Relaxed structures from a DFT study of N on S's site in Sb2S3 (Pnma)

They can include metastable forms and reference structures, such as a clean host or a free molecule. Learned potentials proposed many of the starting structures, and made any amorphous part.

A periodic cell (1 N, 35 S and 24 Sb atoms, charge -1), relaxed in HSE06 with forces of up to 0.10 eV/Å left:
60
Lattice="0 0 -11.2231 0 -11.4668 0 -11.522 0 0" pbc="T T T"
Sb -5.763 -7.031 -10.638
Sb -9.679 -6.916 -10.335
Sb -1.84 -6.904 -10.341
S -1.948 -1.464 -10.15
S -9.614 -1.467 -10.149
S -5.782 -1.463 -10.134
S -9.578 -9.235 -9.568
S -5.758 -9.23 -9.565
S -1.96 -9.233 -9.587
Sb -7.7 -2.555 -8.901
Sb -3.858 -2.551 -8.903
Sb -0.019 -2.536 -8.904
S -3.81 -6.293 -8.753
S -0.009 -6.438 -8.688
S -7.707 -6.298 -8.749
S -7.698 -0.574 -7.363
S -3.841 -0.569 -7.364
S -0.011 -0.56 -7.364
Sb -7.678 -8.269 -7.222
Sb -3.804 -8.253 -7.214
S -9.607 -3.427 -6.588
S -5.761 -3.414 -6.59
S -1.914 -3.424 -6.585
Sb -11.513 -8.626 -6.362
S -5.742 -7.19 -6.002
S -9.543 -7.152 -5.906
S -1.939 -7.121 -5.911
Sb -9.574 -1.178 -5.628
Sb -5.771 -1.159 -5.604
Sb -1.962 -1.173 -5.634
Sb -7.666 -4.541 -4.858
Sb -3.845 -4.534 -4.854
Sb -11.516 -4.519 -4.832
S -7.773 -10.029 -4.635
S -3.787 -10.029 -4.626
N -0.01 -9.318 -4.384
S -7.682 -2.284 -3.905
S -3.846 -2.28 -3.898
S 0 -2.296 -3.841
Sb -5.777 -9.058 -3.354
Sb -9.758 -8.873 -3.34
Sb -1.784 -8.875 -3.338
S -9.577 -5.159 -3.115
S -5.756 -5.158 -3.121
S -1.928 -5.158 -3.114
S -9.683 -10.923 -1.877
S -1.853 -10.926 -1.876
S -5.778 -11.011 -1.843
Sb -9.581 -3.182 -1.587
Sb -5.745 -3.189 -1.553
Sb -1.904 -3.177 -1.594
S -7.629 -8.044 -1.066
S -3.908 -8.042 -1.084
S -0.005 -8.051 -1.044
S -11.501 -4.246 -0.352
S -7.653 -4.279 -0.332
S -3.829 -4.271 -0.334
Sb -7.741 -10.271 -0.104
Sb -3.81 -10.262 -0.096
Sb -0.017 -10.292 -0.089

A periodic cell (1 N, 35 S and 24 Sb atoms, net moment 1 μB), relaxed in HSE06:
60
Lattice="0 0 -11.2231 0 -11.4668 0 -11.522 0 0" pbc="T T T"
Sb -5.733 -7.046 -10.602
Sb -9.542 -6.96 -10.523
Sb -1.873 -6.885 -10.48
S -9.488 -1.484 -10.276
S -5.788 -1.496 -10.146
S -1.964 -1.419 -10.096
S -9.54 -9.223 -9.582
S -1.937 -9.175 -9.594
S -5.717 -9.233 -9.528
Sb -0.414 -3.255 -9.35
Sb -7.766 -2.589 -9.008
Sb -3.831 -2.587 -8.962
S -11.469 -6.119 -8.938
S -7.692 -6.328 -8.782
S -3.766 -6.3 -8.771
S -7.729 -0.605 -7.364
S -3.839 -0.587 -7.368
Sb -11.502 -8.352 -7.335
Sb -3.789 -8.282 -7.25
Sb -7.652 -8.294 -7.244
S -5.744 -3.441 -6.565
S -9.687 -3.396 -6.52
S -1.866 -3.383 -6.527
S -9.641 -7.315 -5.968
S -1.806 -7.299 -5.953
S -5.718 -7.211 -6
S -11.51 -10.383 -5.772
Sb -5.763 -1.122 -5.8
Sb -9.378 -1.23 -5.4
Sb -2.108 -1.238 -5.368
Sb -3.898 -4.574 -4.892
Sb -11.498 -4.501 -4.858
Sb -7.73 -4.587 -4.798
S -7.793 -10.092 -4.61
S -3.746 -10.061 -4.6
N -11.517 -9.715 -4.231
S -7.644 -2.28 -3.886
S -3.867 -2.313 -3.841
S -0.059 -2.312 -3.732
Sb -9.718 -8.934 -3.414
Sb -1.796 -8.939 -3.4
Sb -5.755 -9.09 -3.282
S -1.985 -5.175 -3.096
S -9.57 -5.102 -3.061
S -5.777 -5.101 -3.123
S -5.747 -11.067 -1.821
S -9.612 -10.957 -1.837
S -1.891 -10.96 -1.837
Sb -1.991 -3.132 -1.752
Sb -9.489 -3.04 -1.491
Sb -5.762 -3.176 -1.411
S -11.499 -8.078 -1.065
S -7.59 -8.106 -1.079
S -3.903 -8.1 -1.111
S -11.52 -4.211 -0.43
S -7.663 -4.336 -0.291
S -3.85 -4.252 -0.286
Sb -7.752 -10.373 -0.089
Sb -3.835 -10.307 -0.074
Sb -0.019 -10.338 -0.148

A periodic cell (1 N, 35 S and 24 Sb atoms, charge +5), relaxed in DD-RSH-CAM with forces of up to 0.23 eV/Å left:
60
Lattice="0 0 -11.2231 0 -11.4668 0 -11.522 0 0" pbc="T T T"
Sb -1.914 -6.957 -10.503
Sb -9.507 -6.946 -10.516
Sb -5.756 -6.847 -10.398
S -5.742 -1.471 -10.141
S -9.681 -1.404 -10.056
S -1.86 -1.45 -10.137
S -5.775 -9.218 -9.717
S -9.657 -9.164 -9.517
S -1.864 -9.162 -9.443
Sb 0.001 -2.914 -9.447
S -11.508 -6.18 -8.873
Sb -7.72 -2.563 -8.888
Sb -3.791 -2.585 -8.927
S -7.648 -6.331 -8.789
S -3.875 -6.304 -8.776
Sb -11.516 -8.128 -7.41
S -7.668 -0.552 -7.357
S -3.783 -0.573 -7.36
Sb -3.807 -8.313 -7.196
Sb -7.676 -8.383 -7.091
S -9.623 -3.454 -6.637
S -1.84 -3.516 -6.646
S -5.738 -3.419 -6.61
S -9.614 -7.232 -6.025
S -5.752 -7.19 -5.967
S -1.896 -7.183 -6.05
Sb -5.734 -1.101 -5.781
S -0.406 -10.227 -5.548
Sb -2.045 -1.415 -5.518
Sb -9.442 -1.336 -5.503
Sb -11.476 -4.622 -4.89
Sb -7.608 -4.56 -4.936
Sb -3.829 -4.608 -4.909
S -7.703 -9.953 -4.589
S -3.81 -10.006 -4.536
N -0.204 -9.675 -4.167
S -7.728 -2.253 -3.926
S -3.742 -2.284 -3.933
S -11.503 -2.397 -3.829
Sb -5.756 -8.903 -3.407
S -5.736 -5.027 -3.177
Sb -9.524 -8.86 -3.056
S -1.927 -5.264 -3.15
S -9.535 -5.233 -3.137
Sb -2.036 -9.052 -2.952
S -9.658 -11.011 -1.863
S -1.888 -11.146 -1.779
S -5.797 -10.973 -1.832
Sb -9.512 -3.217 -1.735
Sb -1.958 -3.248 -1.71
Sb -5.73 -3.133 -1.421
S -3.73 -8.179 -1.215
S -0.082 -8.154 -1.166
S -7.787 -8.142 -1.184
S -11.479 -4.31 -0.393
S -7.637 -4.262 -0.325
S -3.832 -4.286 -0.312
Sb -7.668 -10.384 -0.135
Sb -3.979 -10.403 -0.084
Sb -11.52 -10.378 -0.043

A periodic cell (1 N, 35 S and 24 Sb atoms, charge +4, net moment 1 μB), relaxed in DD-RSH-CAM with forces of up to 0.45 eV/Å left:
60
Lattice="0 0 -11.2231 0 -11.4668 0 -11.522 0 0" pbc="T T T"
Sb -9.558 -6.972 -10.54
Sb -1.942 -6.98 -10.53
Sb -5.763 -6.896 -10.421
S -5.76 -1.507 -10.135
S -1.868 -1.456 -10.12
S -9.691 -1.424 -10.045
S -5.784 -9.259 -9.692
S -9.645 -9.145 -9.431
S -1.858 -9.15 -9.411
Sb -0.012 -2.929 -9.427
S -11.507 -6.161 -8.858
Sb -7.726 -2.593 -8.886
Sb -3.806 -2.611 -8.921
S -7.627 -6.315 -8.781
S -3.899 -6.323 -8.79
Sb -11.51 -8.126 -7.443
S -7.688 -0.578 -7.361
S -3.806 -0.595 -7.37
Sb -7.68 -8.31 -7.181
Sb -3.806 -8.304 -7.18
S -9.631 -3.465 -6.606
S -1.846 -3.503 -6.619
S -5.749 -3.443 -6.6
S -9.611 -7.24 -6.007
S -1.893 -7.188 -6.032
S -5.745 -7.203 -5.922
Sb -5.75 -1.117 -5.793
S -0.223 -10.262 -5.684
Sb -2.069 -1.385 -5.503
Sb -9.437 -1.343 -5.464
Sb -11.482 -4.619 -4.884
Sb -7.605 -4.596 -4.906
Sb -3.835 -4.618 -4.895
S -7.718 -10.008 -4.571
S -3.839 -10.001 -4.539
N -0.066 -9.72 -4.283
S -7.718 -2.286 -3.909
S -3.759 -2.29 -3.921
S -11.506 -2.404 -3.811
Sb -5.783 -8.912 -3.415
Sb -9.559 -8.918 -3.165
S -5.733 -5.045 -3.152
Sb -2.014 -8.896 -3.108
S -9.542 -5.238 -3.12
S -1.937 -5.241 -3.125
S -9.694 -11.021 -1.879
S -1.86 -11.012 -1.857
S -5.782 -10.966 -1.805
Sb -9.518 -3.217 -1.724
Sb -1.962 -3.22 -1.705
Sb -5.739 -3.137 -1.404
S -7.806 -8.132 -1.16
S -3.747 -8.132 -1.123
S -0.01 -8.089 -1.06
S -11.494 -4.294 -0.384
S -7.645 -4.28 -0.315
S -3.832 -4.285 -0.299
Sb -7.658 -10.356 -0.123
Sb -3.943 -10.364 -0.102
Sb -0.015 -10.364 -0.114

A periodic cell (1 N, 35 S and 24 Sb atoms, charge +3, net moment 2 μB), relaxed in DD-RSH-CAM:
60
Lattice="0 0 -11.2231 0 -11.4668 0 -11.522 0 0" pbc="T T T"
Sb -9.526 -6.958 -10.558
Sb -1.958 -6.959 -10.545
Sb -5.752 -6.935 -10.465
S -5.787 -1.53 -10.128
S -1.893 -1.466 -10.129
S -9.694 -1.441 -10.064
S -9.599 -9.182 -9.559
S -5.759 -9.24 -9.628
S -1.919 -9.187 -9.551
Sb -0.025 -2.943 -9.449
S -11.516 -6.165 -8.901
Sb -7.744 -2.619 -8.888
Sb -3.821 -2.621 -8.917
S -7.655 -6.324 -8.797
S -3.852 -6.321 -8.799
Sb -11.503 -8.137 -7.409
S -7.704 -0.585 -7.375
S -3.83 -0.588 -7.393
Sb -7.677 -8.311 -7.174
Sb -3.801 -8.301 -7.181
S -1.875 -3.463 -6.599
S -9.64 -3.444 -6.593
S -5.76 -3.439 -6.618
S -9.599 -7.214 -5.997
S -5.74 -7.193 -5.974
S -1.882 -7.212 -5.994
Sb -5.761 -1.114 -5.807
S -0.045 -10.322 -5.489
Sb -2.119 -1.332 -5.461
Sb -9.408 -1.315 -5.444
Sb -11.513 -4.571 -4.929
Sb -7.638 -4.611 -4.901
Sb -3.848 -4.62 -4.898
S -7.754 -10.038 -4.606
S -3.809 -10.041 -4.585
N -0.014 -9.648 -4.082
S -7.686 -2.299 -3.911
S -3.827 -2.308 -3.91
S 0.001 -2.373 -3.81
Sb -5.777 -9.029 -3.384
Sb -9.596 -8.907 -3.153
S -5.755 -5.072 -3.152
Sb -1.962 -8.914 -3.126
S -9.561 -5.214 -3.138
S -1.945 -5.211 -3.14
S -9.629 -10.994 -1.839
S -5.773 -11.007 -1.81
S -1.896 -11.003 -1.825
Sb -9.518 -3.193 -1.731
Sb -1.989 -3.179 -1.724
Sb -5.756 -3.15 -1.413
S -7.711 -8.112 -1.119
S -3.813 -8.121 -1.127
S 0 -8.102 -1.112
S -11.507 -4.273 -0.427
S -7.665 -4.291 -0.322
S -3.836 -4.28 -0.32
Sb -7.656 -10.34 -0.086
Sb -3.886 -10.342 -0.075
Sb 0 -10.339 -0.076

A periodic cell (1 N, 35 S and 24 Sb atoms, charge +2, net moment 1 μB), relaxed in DD-RSH-CAM with forces of up to 0.28 eV/Å left:
60
Lattice="0 0 -11.2231 0 -11.4668 0 -11.522 0 0" pbc="T T T"
Sb -1.949 -6.962 -10.553
Sb -9.541 -6.957 -10.537
Sb -5.75 -6.972 -10.529
S -5.791 -1.526 -10.099
S -1.891 -1.468 -10.096
S -9.702 -1.443 -10.037
S -5.757 -9.239 -9.575
S -9.605 -9.176 -9.514
S -1.91 -9.182 -9.532
Sb -0.028 -2.956 -9.423
S -11.516 -6.15 -8.875
Sb -7.744 -2.614 -8.856
Sb -3.832 -2.62 -8.886
S -7.668 -6.312 -8.781
S -3.833 -6.317 -8.794
Sb -11.509 -8.171 -7.397
S -3.83 -0.589 -7.368
S -7.718 -0.581 -7.349
Sb -7.681 -8.289 -7.226
Sb -3.808 -8.282 -7.222
S -9.65 -3.399 -6.562
S -5.766 -3.439 -6.611
S -1.862 -3.411 -6.569
S -9.622 -7.252 -5.964
S -5.739 -7.215 -5.959
S -1.877 -7.248 -5.948
S -11.517 -10.356 -5.772
Sb -5.766 -1.122 -5.779
Sb -9.41 -1.259 -5.39
Sb -2.118 -1.267 -5.42
Sb -7.65 -4.608 -4.878
Sb -3.835 -4.616 -4.874
Sb -11.51 -4.546 -4.922
S -7.751 -10.089 -4.618
S -3.81 -10.089 -4.601
N -0.015 -9.752 -4.25
S -7.664 -2.313 -3.879
S -3.839 -2.316 -3.879
S -0.004 -2.368 -3.771
Sb -5.78 -9.044 -3.364
Sb -1.843 -8.972 -3.364
Sb -9.707 -8.979 -3.349
S -9.565 -5.204 -3.124
S -1.946 -5.199 -3.122
S -5.752 -5.092 -3.139
S -9.634 -10.991 -1.848
S -5.771 -11.004 -1.784
S -1.89 -10.984 -1.845
Sb -9.518 -3.182 -1.715
Sb -1.986 -3.16 -1.719
Sb -5.756 -3.173 -1.416
S -11.512 -8.074 -1.09
S -7.677 -8.074 -1.068
S -3.846 -8.077 -1.065
S -11.509 -4.25 -0.409
S -7.67 -4.297 -0.306
S -3.834 -4.279 -0.299
Sb -7.675 -10.307 -0.086
Sb -3.86 -10.306 -0.075
Sb -0.012 -10.327 -0.135

A periodic cell (1 N, 35 S and 24 Sb atoms, charge +1), relaxed in DD-RSH-CAM with forces of up to 0.39 eV/Å left:
60
Lattice="0 0 -11.2231 0 -11.4668 0 -11.522 0 0" pbc="T T T"
Sb -9.559 -6.955 -10.573
Sb -5.742 -6.982 -10.562
Sb -1.917 -6.958 -10.582
S -5.803 -1.499 -10.056
S -1.901 -1.446 -10.051
S -9.709 -1.424 -9.998
S -9.576 -9.184 -9.558
S -5.751 -9.233 -9.599
S -1.924 -9.181 -9.558
Sb -0.036 -2.947 -9.399
S -11.506 -6.147 -8.913
S -7.67 -6.31 -8.807
S -3.828 -6.304 -8.815
Sb -7.75 -2.567 -8.802
Sb -3.846 -2.571 -8.833
Sb -11.51 -8.228 -7.466
Sb -3.821 -8.266 -7.255
S -7.738 -0.554 -7.285
S -3.833 -0.564 -7.304
Sb -7.665 -8.273 -7.247
S -5.773 -3.421 -6.57
S -9.686 -3.291 -6.51
S -1.85 -3.314 -6.52
S -9.629 -7.295 -5.991
S -1.865 -7.291 -5.981
S -5.738 -7.195 -5.969
S -11.496 -10.621 -5.934
Sb -5.775 -1.123 -5.704
Sb -2.059 -1.168 -5.337
Sb -9.488 -1.137 -5.316
Sb -11.511 -4.5 -4.918
Sb -7.666 -4.574 -4.833
Sb -3.814 -4.585 -4.833
S -7.737 -10.083 -4.617
S -3.814 -10.073 -4.619
N -0.004 -9.932 -4.378
S -7.643 -2.336 -3.79
S -3.871 -2.338 -3.792
S -0.018 -2.33 -3.742
Sb -9.776 -9.073 -3.487
Sb -1.755 -9.079 -3.502
Sb -5.767 -9.014 -3.323
S -9.595 -5.185 -3.101
S -5.752 -5.163 -3.121
S -1.93 -5.185 -3.1
S -9.624 -11.011 -1.846
S -5.759 -11.009 -1.813
S -1.89 -11.012 -1.84
Sb -9.499 -3.163 -1.691
Sb -2.014 -3.148 -1.69
Sb -5.758 -3.209 -1.47
S -11.51 -8.068 -1.077
S -7.666 -8.082 -1.106
S -3.841 -8.089 -1.107
S -11.516 -4.228 -0.383
S -7.68 -4.291 -0.298
S -3.832 -4.275 -0.286
Sb 0 -10.337 -0.153
Sb -7.682 -10.311 -0.107
Sb -3.838 -10.311 -0.102

A periodic cell (1 N, 35 S and 24 Sb atoms, charge -1), relaxed in DD-RSH-CAM:
60
Lattice="0 0 -11.2231 0 -11.4668 0 -11.522 0 0" pbc="T T T"
Sb -5.763 -7.028 -10.637
Sb -9.677 -6.916 -10.338
Sb -1.842 -6.903 -10.345
S -9.615 -1.465 -10.153
S -1.949 -1.462 -10.154
S -5.783 -1.461 -10.138
S -9.577 -9.238 -9.569
S -5.758 -9.233 -9.566
S -1.962 -9.235 -9.588
Sb -7.7 -2.559 -8.903
Sb -3.859 -2.554 -8.905
Sb -0.019 -2.539 -8.906
S -3.811 -6.291 -8.752
S -0.01 -6.442 -8.686
S -7.706 -6.296 -8.748
S -7.698 -0.573 -7.365
S -3.841 -0.568 -7.365
S -0.011 -0.558 -7.367
Sb -7.678 -8.272 -7.22
Sb -3.802 -8.255 -7.212
S -9.607 -3.429 -6.589
S -5.761 -3.417 -6.591
S -1.914 -3.426 -6.585
Sb -11.512 -8.629 -6.356
S -5.74 -7.189 -5.999
S -9.542 -7.148 -5.904
S -1.937 -7.116 -5.909
Sb -9.575 -1.177 -5.627
Sb -5.772 -1.158 -5.604
Sb -1.962 -1.171 -5.633
Sb -7.665 -4.542 -4.859
Sb -3.845 -4.535 -4.855
Sb -11.515 -4.519 -4.832
S -7.778 -10.029 -4.638
S -3.784 -10.029 -4.629
N -0.01 -9.316 -4.383
S -7.682 -2.282 -3.905
S -3.846 -2.277 -3.897
S 0 -2.293 -3.839
Sb -5.777 -9.054 -3.354
Sb -9.763 -8.87 -3.341
Sb -1.779 -8.873 -3.34
S -9.576 -5.159 -3.113
S -5.755 -5.159 -3.119
S -1.928 -5.159 -3.113
S -9.686 -10.926 -1.88
S -1.851 -10.929 -1.879
S -5.778 -11.012 -1.845
Sb -9.58 -3.178 -1.585
Sb -5.745 -3.186 -1.55
Sb -1.903 -3.173 -1.592
S -7.63 -8.042 -1.067
S -3.907 -8.04 -1.087
S -0.005 -8.048 -1.043
S -7.652 -4.282 -0.328
S -3.828 -4.273 -0.331
S -11.5 -4.249 -0.348
Sb -7.742 -10.274 -0.104
Sb -3.81 -10.264 -0.096
Sb -0.018 -10.294 -0.087

A periodic cell (1 N, 35 S and 24 Sb atoms, net moment 1 μB), relaxed in DD-RSH-CAM with forces of up to 0.12 eV/Å left:
60
Lattice="0 0 -11.2231 0 -11.4668 0 -11.522 0 0" pbc="T T T"
Sb -5.738 -7.05 -10.598
Sb -9.537 -6.963 -10.525
Sb -1.876 -6.874 -10.488
S -9.538 -1.512 -10.237
S -5.802 -1.504 -10.151
S -1.951 -1.405 -10.093
S -9.542 -9.226 -9.578
S -1.938 -9.169 -9.596
S -5.716 -9.242 -9.526
Sb -0.386 -3.234 -9.359
Sb -7.778 -2.604 -8.991
Sb -3.821 -2.6 -8.98
S -11.472 -6.119 -8.939
S -7.689 -6.329 -8.778
S -3.772 -6.301 -8.771
S -7.728 -0.601 -7.375
S -3.837 -0.59 -7.373
Sb -11.5 -8.353 -7.33
Sb -7.649 -8.303 -7.239
Sb -3.79 -8.286 -7.245
S -5.744 -3.447 -6.572
S -9.689 -3.399 -6.53
S -1.863 -3.39 -6.52
S -9.639 -7.312 -5.966
S -5.72 -7.212 -5.993
S -1.808 -7.294 -5.948
S -11.507 -10.376 -5.764
Sb -5.767 -1.126 -5.802
Sb -9.381 -1.222 -5.415
Sb -2.111 -1.226 -5.381
Sb -3.894 -4.576 -4.886
Sb -11.497 -4.505 -4.859
Sb -7.713 -4.584 -4.806
S -7.803 -10.093 -4.618
S -3.745 -10.059 -4.6
N -11.518 -9.711 -4.234
S -7.643 -2.274 -3.893
S -3.871 -2.307 -3.846
S -0.051 -2.314 -3.725
Sb -9.717 -8.933 -3.418
Sb -1.798 -8.932 -3.405
Sb -5.756 -9.087 -3.274
S -1.986 -5.172 -3.093
S -9.559 -5.108 -3.06
S -5.778 -5.096 -3.116
S -5.751 -11.071 -1.819
S -9.612 -10.96 -1.84
S -1.889 -10.956 -1.841
Sb -1.984 -3.118 -1.753
Sb -9.49 -3.056 -1.51
Sb -5.77 -3.16 -1.394
S -11.496 -8.073 -1.064
S -7.59 -8.112 -1.083
S -3.908 -8.101 -1.123
S -0.007 -4.217 -0.433
S -7.664 -4.338 -0.278
S -3.845 -4.236 -0.275
Sb -7.745 -10.379 -0.087
Sb -3.823 -10.304 -0.07
Sb -0.014 -10.341 -0.149

A periodic cell (36 S and 24 Sb atoms), relaxed in HSE06:
60
Lattice="0 0 -11.2231 0 -11.4668 0 -11.522 0 0" pbc="T T T"
Sb -9.592 -6.91 -10.5
Sb -5.749 -6.897 -10.476
Sb -1.913 -6.91 -10.501
S -9.626 -1.443 -10.163
S -5.778 -1.429 -10.151
S -1.929 -1.443 -10.164
S -9.603 -9.142 -9.494
S -5.763 -9.146 -9.51
S -1.917 -9.142 -9.497
Sb -7.692 -2.516 -8.916
Sb -3.857 -2.516 -8.915
Sb -0.014 -2.54 -8.94
S -11.517 -6.251 -8.762
S -7.674 -6.259 -8.756
S -3.838 -6.255 -8.754
S -7.695 -0.553 -7.369
S -3.84 -0.552 -7.37
S -0.007 -0.571 -7.373
Sb -11.504 -8.222 -7.227
Sb -7.661 -8.23 -7.212
Sb -3.825 -8.23 -7.216
S -9.594 -3.444 -6.604
S -5.756 -3.441 -6.615
S -1.92 -3.443 -6.606
S -9.582 -7.177 -5.955
S -5.742 -7.168 -5.952
S -1.904 -7.177 -5.957
Sb -9.618 -1.197 -5.65
Sb -5.768 -1.204 -5.638
Sb -1.919 -1.197 -5.648
Sb -11.494 -4.55 -4.87
Sb -7.66 -4.552 -4.879
Sb -3.808 -4.55 -4.883
S -7.703 -10.025 -4.559
S -3.862 -10.023 -4.562
S -0.021 -10.03 -4.57
S -11.519 -2.303 -3.902
S -7.672 -2.314 -3.886
S -3.842 -2.313 -3.888
Sb -9.62 -8.966 -3.307
Sb -5.781 -8.967 -3.293
Sb -1.944 -8.965 -3.31
S -9.587 -5.178 -3.139
S -5.747 -5.191 -3.137
S -1.906 -5.18 -3.141
S -9.613 -10.926 -1.751
S -5.768 -10.925 -1.745
S -1.923 -10.92 -1.749
Sb -9.579 -3.206 -1.601
Sb -5.741 -3.22 -1.637
Sb -1.905 -3.21 -1.602
S -7.688 -8.031 -1.009
S -3.839 -8.035 -1.008
S -0.006 -8.029 -1.006
S -11.5 -4.271 -0.333
S -7.665 -4.266 -0.347
S -3.814 -4.269 -0.347
Sb -7.699 -10.261 -0.013
Sb -3.858 -10.265 -0.014
Sb -0.013 -10.273 -0.034

A periodic cell (1 N, 35 S and 24 Sb atoms, charge +3, net moment 2 μB), relaxed in HSE06:
60
Lattice="0 0 -11.2231 0 -11.4668 0 -11.522 0 0" pbc="T T T"
Sb -9.527 -6.962 -10.556
Sb -1.958 -6.96 -10.544
Sb -5.75 -6.933 -10.453
S -5.783 -1.533 -10.136
S -1.885 -1.465 -10.116
S -9.701 -1.439 -10.053
S -9.599 -9.181 -9.556
S -5.758 -9.24 -9.627
S -1.918 -9.183 -9.552
Sb -0.025 -2.943 -9.445
S -11.517 -6.169 -8.905
Sb -7.736 -2.61 -8.893
Sb -3.828 -2.614 -8.917
S -7.652 -6.329 -8.797
S -3.852 -6.322 -8.796
Sb -11.504 -8.133 -7.413
S -7.702 -0.59 -7.377
S -3.83 -0.594 -7.391
Sb -7.68 -8.306 -7.172
Sb -3.799 -8.298 -7.178
S -1.87 -3.46 -6.6
S -9.647 -3.439 -6.597
S -5.76 -3.433 -6.619
S -9.604 -7.209 -6.002
S -5.741 -7.199 -5.973
S -1.88 -7.207 -5.999
Sb -5.76 -1.112 -5.807
S -0.044 -10.329 -5.507
Sb -2.122 -1.334 -5.46
Sb -9.407 -1.314 -5.446
Sb -11.513 -4.576 -4.92
Sb -7.635 -4.612 -4.898
Sb -3.852 -4.623 -4.894
S -7.75 -10.03 -4.602
S -3.811 -10.033 -4.584
N -0.015 -9.654 -4.096
S -7.697 -2.304 -3.914
S -3.82 -2.315 -3.91
S -11.521 -2.376 -3.816
Sb -5.776 -9.027 -3.38
Sb -9.596 -8.911 -3.155
S -5.755 -5.075 -3.155
Sb -1.964 -8.918 -3.128
S -9.556 -5.21 -3.136
S -1.951 -5.213 -3.138
S -9.634 -10.994 -1.837
S -5.773 -10.999 -1.806
S -1.892 -11.003 -1.824
Sb -9.528 -3.199 -1.725
Sb -1.979 -3.19 -1.725
Sb -5.755 -3.158 -1.422
S -7.711 -8.117 -1.117
S -3.811 -8.123 -1.128
S -0.002 -8.103 -1.11
S -11.51 -4.266 -0.417
S -7.665 -4.288 -0.326
S -3.835 -4.275 -0.322
Sb -7.658 -10.341 -0.087
Sb -3.882 -10.337 -0.079
Sb -0.001 -10.335 -0.075

A periodic cell (1 N, 35 S and 24 Sb atoms, charge +3), relaxed in HSE06:
60
Lattice="0 0 -11.2231 0 -11.4668 0 -11.522 0 0" pbc="T T T"
Sb -9.577 -6.955 -10.499
Sb -1.935 -6.969 -10.522
Sb -5.753 -6.931 -10.471
S -5.774 -1.529 -10.096
S -1.878 -1.464 -10.082
S -9.702 -1.431 -10.019
S -5.778 -9.268 -9.627
Sb -0.021 -2.934 -9.408
S -9.698 -9.087 -9.27
S -1.802 -9.089 -9.274
Sb -7.747 -2.612 -8.862
Sb -3.81 -2.631 -8.891
S -11.514 -6.132 -8.762
S -7.605 -6.301 -8.727
S -3.911 -6.309 -8.74
Sb -11.518 -8.189 -7.499
S -3.825 -0.613 -7.355
S -7.703 -0.599 -7.337
Sb -7.706 -8.298 -7.237
Sb -3.82 -8.3 -7.233
S -9.643 -3.459 -6.574
S -5.761 -3.463 -6.59
S -1.854 -3.471 -6.583
S -0.035 -10.284 -6.027
S -9.638 -7.314 -5.965
S -1.885 -7.302 -5.972
S -5.745 -7.252 -5.847
Sb -5.763 -1.149 -5.785
Sb -2.09 -1.344 -5.464
Sb -9.435 -1.343 -5.42
Sb -11.487 -4.598 -4.879
Sb -7.611 -4.622 -4.861
Sb -3.829 -4.63 -4.853
S -7.721 -10.082 -4.572
S -3.841 -10.085 -4.551
N -0.031 -9.752 -4.497
S -7.7 -2.314 -3.882
S -3.785 -2.313 -3.89
S -11.508 -2.407 -3.774
Sb -9.721 -8.958 -3.489
Sb -5.785 -8.871 -3.495
Sb -1.835 -8.94 -3.51
S -9.554 -5.231 -3.096
S -1.94 -5.225 -3.097
S -5.738 -5.06 -3.118
S -9.7 -10.976 -1.943
S -1.843 -10.958 -1.939
S -5.771 -10.928 -1.77
Sb -9.525 -3.206 -1.706
Sb -1.969 -3.192 -1.7
Sb -5.748 -3.144 -1.365
S -7.778 -8.052 -1.029
S -11.517 -8.016 -0.97
S -3.756 -8.047 -0.989
S -11.502 -4.28 -0.375
Sb -0.019 -10.377 -0.291
S -7.659 -4.286 -0.292
S -3.831 -4.281 -0.285
Sb -7.642 -10.294 -0.144
Sb -3.936 -10.296 -0.115

A periodic cell (1 N, 35 S and 24 Sb atoms, charge +3), relaxed in DD-RSH-CAM:
60
Lattice="0 0 -11.2231 0 -11.4668 0 -11.522 0 0" pbc="T T T"
Sb -9.571 -6.963 -10.502
Sb -1.937 -6.979 -10.516
Sb -5.752 -6.942 -10.463
S -5.776 -1.53 -10.1
S -1.881 -1.459 -10.082
S -9.703 -1.429 -10.017
S -5.776 -9.282 -9.632
Sb -0.024 -2.937 -9.41
S -9.695 -9.093 -9.263
S -1.803 -9.102 -9.27
Sb -7.748 -2.616 -8.863
Sb -3.81 -2.634 -8.892
S -11.51 -6.124 -8.755
S -7.606 -6.313 -8.722
S -3.91 -6.316 -8.735
Sb -0.006 -8.188 -7.505
S -3.828 -0.608 -7.358
S -7.702 -0.594 -7.34
Sb -7.699 -8.315 -7.234
Sb -3.813 -8.316 -7.236
S -9.646 -3.459 -6.572
S -5.76 -3.465 -6.589
S -1.852 -3.472 -6.584
S -0.035 -10.27 -6.009
S -9.634 -7.318 -5.97
S -1.89 -7.301 -5.965
S -5.74 -7.248 -5.847
Sb -5.764 -1.148 -5.785
Sb -2.087 -1.343 -5.464
Sb -9.436 -1.339 -5.418
Sb -11.489 -4.61 -4.89
Sb -7.612 -4.618 -4.867
Sb -3.828 -4.626 -4.861
S -7.724 -10.068 -4.574
S -3.842 -10.066 -4.555
N -0.032 -9.732 -4.49
S -7.699 -2.309 -3.876
S -3.784 -2.308 -3.886
S -11.509 -2.414 -3.773
Sb -9.726 -8.941 -3.491
Sb -1.832 -8.922 -3.508
Sb -5.789 -8.842 -3.507
S -9.554 -5.229 -3.098
S -1.943 -5.223 -3.098
S -5.738 -5.06 -3.118
S -9.699 -10.981 -1.953
S -1.844 -10.962 -1.951
S -5.772 -10.93 -1.781
Sb -9.518 -3.205 -1.699
Sb -1.977 -3.191 -1.691
Sb -5.75 -3.139 -1.364
S -11.521 -8.023 -0.967
S -7.775 -8.047 -1.022
S -3.751 -8.045 -0.988
S -11.502 -4.289 -0.378
Sb -0.018 -10.387 -0.3
S -7.654 -4.29 -0.284
S -3.838 -4.284 -0.276
Sb -7.638 -10.298 -0.147
Sb -3.935 -10.304 -0.126
